DFT results

| Crystal | Space group | Case | Method | Remark | Result | experiment |
|---|---|---|---|---|---|---|
| Zn4S2SeTe | P3m1 | P3m1 site ordering, fraction of unlike pairs = 40% | GGA-PBEsol | doubtful: it includes the strain energy of another functional's geometry | energy relative to the P3m1 ordering with 20% unlike pairs 0.872 meV/atom | - |
| MgNb2Se6 | P4_2/mnm | - | GGA-PBE | - | E_f -0.65 eV atom⁻¹ | - |
| W3MoS4Te4 | P3m1 | (0001)-plane biaxial strain: +2% | rev-vdW-DF2 | - | average of the two in-plane principal stresses (tension taken as positive) 3.797 GPa | - |
| TiSiC2 | P3m1 | (11-20)-plane biaxial strain: +1.6% | GGA-PBEsol | - | out-of-plane strain normal to (11-20) -1.138 % | - |
| Cu4O3 | I41/amd | - | r²SCAN | - | net spin moment 0.26 μ_B/atom | - |
| CdZnSe2 | P3m1 | under +1.5% shear between [1-100] and [0001] | GGA-PBE | - | theoretical E_g (direct) 0.767 eV | unstrained CdZnSe2 (alloy, F-43m): band gap = 2.1 eV (experimental value quoted from Adachi's 2009 compilation) |
| LaMnPS | P4/nmm | at p = 8 GPa | GGA-PBEsol | - | DOS within ~0.2 eV of E_F 0.487 states/eV per atom; spin polarisation near the Fermi level -2.57 %; maximum spin magnetic moment on a single atom 1.590 μB | - |
| Ge3C | P3m1 | - | SCAN | - | average volume per atom 17.3 Å³ per atom | - |
| Al3N2P | P3m1 | - | GGA-PBE | - | DOS within ~0.4 eV of E_F 0.062 states/eV per atom | - |
| MnP-type nickel monosilicide | Pnma | - | LDA (VWN) | - | DOS within ~0.2 eV of E_F 0.255 states/eV per atom | - |
| Mg2SnSiN4 | I-4 | +0.8% uniaxial strain along [001] | GGA-PBE | without LO-TO splitting | highest optical phonon frequency at Γ 748 1/cm | - |
| stannite copper cadmium tin selenide | I-42m | at p = 1 GPa | r²SCAN | - | unit-cell edge length a 5.826 Å; unit-cell edge length c 11.41 Å; density 5.782 g cm⁻³; mean NN distance 2.459 Å; minimum first-shell distance around Se 2.408 Å; distance from Se to its farthest first-shell neighbor 2.650 Å | Cu2CdSnSe4 (tetragonal, I-42m) at ambient pressure: a = 5.832 Å, density = 5.77 g/cm³ |